With PBEsol, we obtain for strontium nitride chloride (#166) (ε_biax = +2% in the (0001) plane, all other strains zero) an avg. NN distance rNN of 2.757 Å, a distance from chlorine to the closest atom in its first coordination shell of 3.133 Å and a maximum distance from Cl to its first-shell neighbors of 3.133 Å.
Calculations on ZrSi₂O₆ (#15) with PBE yield a mass per unit volume of 3.389 g/cc, an avg. NN distance rNN of 1.676 Å, a cell length a of 10.02 Å, a lattice parameter b of 9.277 Å, a c-axis lattice parameter of 5.432 Å and a conventional unit-cell parameter β of 109.2 degrees.
Calculations on YSc₃Al₄N₈ (#166) with PET-MAD-S 1.6+D3(BJ) (machine-learned potential) (remark: without LO-TO splitting) yield an ω_max(Γ) of 762 cm⁻¹.
With PET-MAD-S 1.6 (machine-learned potential), we obtain for PtPdTe2Se2 (P3m1) (+2% uniaxial strain along [11-20]) a cell volume per atom of 23.4 Å³/atom.
With r²SCAN, we obtain for KFe₂BiAs (#107) (ε_biax = +2.25% in the (100) plane, all other strains zero) a total magnetic moment per atom of 0.84 μB per atom.
Calculations on RuPtInSb (Cm) with PBE yield a near-Fermi-level density of states (DOS, window half-width ≈ 0.2 eV) of 0.480 states/eV per atom.
With PBEsol, we obtain for yttrium orthoniobate (#119) a cell volume per atom of 14.5 Å³/atom. When YNbO4 (C2/c) is measured, the volume is 12.22 Å³/atom (diffraction).
With vdW-DF-C09, we obtain for monoclinic potassium hexabromostannate(IV) (ε_biax = -1.5% in the (001) plane) a calculated band gap of 1.69 eV.